DFT results

Within PET-MAD-S 1.6 (machine-learned potential), Nb8Ni2SnSi in P422 (+0.75% biaxial strain in the (110) plane) is found to have an atomic volume of 17 Å³/atom.
Within PBE+U, Lu3Mn2O7 in I4/mmm is found to have a length of lattice vector a of 3.856 angstrom and a c-axis lattice parameter of 19.58 angstrom.
Within PW91, ordered CdS₀.₂₅Se₀.₂₅Te₀.₅ in Pm, monoclinic (under 2 GPa pressure) (remark: doubtful: the gap is so narrow that the bands may be crossed or inverted) is found to have a calculated band gap E_g of 0.1 eV.
AgO in P4₂/mmc, tetragonal ((001)-plane biaxial strain: +0.8%) was studied in DFT-PBEsol, where its DOS within ~0.2 eV of E_F equals 0.430 states/eV per atom, its avg. Fermi velocity v_F equals 3.676 10⁵ m/s, its strain energy per atom equals 0.443 meV/atom and its direction-averaged in-plane stress σ_ip (positive for tension) equals 0.870 GPa.
Ag2WO4 in Fd-3m was studied in HSE06@PBE, where its calculated band gap E_g equals 3.2 eV. Experimentally, it has a band gap of 3.21 eV (powder, diffuse reflectance).
Within DFT-PBE, an ultrathin sheet of MgSn₅O₆ (remark: doubtful) is found to have a conduction band minimum below the vacuum level of 2.3 eV.
Within DFT-r2SCAN, BaMgF2Br2 in Cm (on the lattice of BaMgF2Cl2) is found to have an effective mass of electrons of 0.81 m_0.
InAl₂P₃ in P3m1, trigonal (under 8 GPa pressure) was studied in DFT-HSE06, where its calculated E_g^dir equals 2.982 eV.
KHgCl₃ in Pm-3m, cubic was studied in DFT-PBE (remark: without LO-TO splitting), where its top zone-centre optical mode equals 214 cm^-1.
Within DFT-PBE, monoclinic ZrO₂ in P2₁/c, monoclinic is found to have a ΔH_f of -3.4 eV/atom. When ZrO2 (P21/c) is measured, the formation enthalpy is -1080 kJ/mol, or -3.73 eV/atom (monoclinic, 298 K).
PbZnSeTe in R3m, rhombohedral was studied in PET-OMat-S (machine-learned potential), where its ΔH_f equals -0.4 eV/atom.
Within DFT (LDA), ScTaO₄ in P2₁, monoclinic (+4.5% (100) biaxial strain, out-of-plane dimension fixed) is found to have a hole effective mass (harmonic mean over directions) of 1.160 m_0, a strain energy per atom of 62.74 meV/atom and a direction-averaged in-plane stress σ_ip (positive for tension) of 18.49 GPa.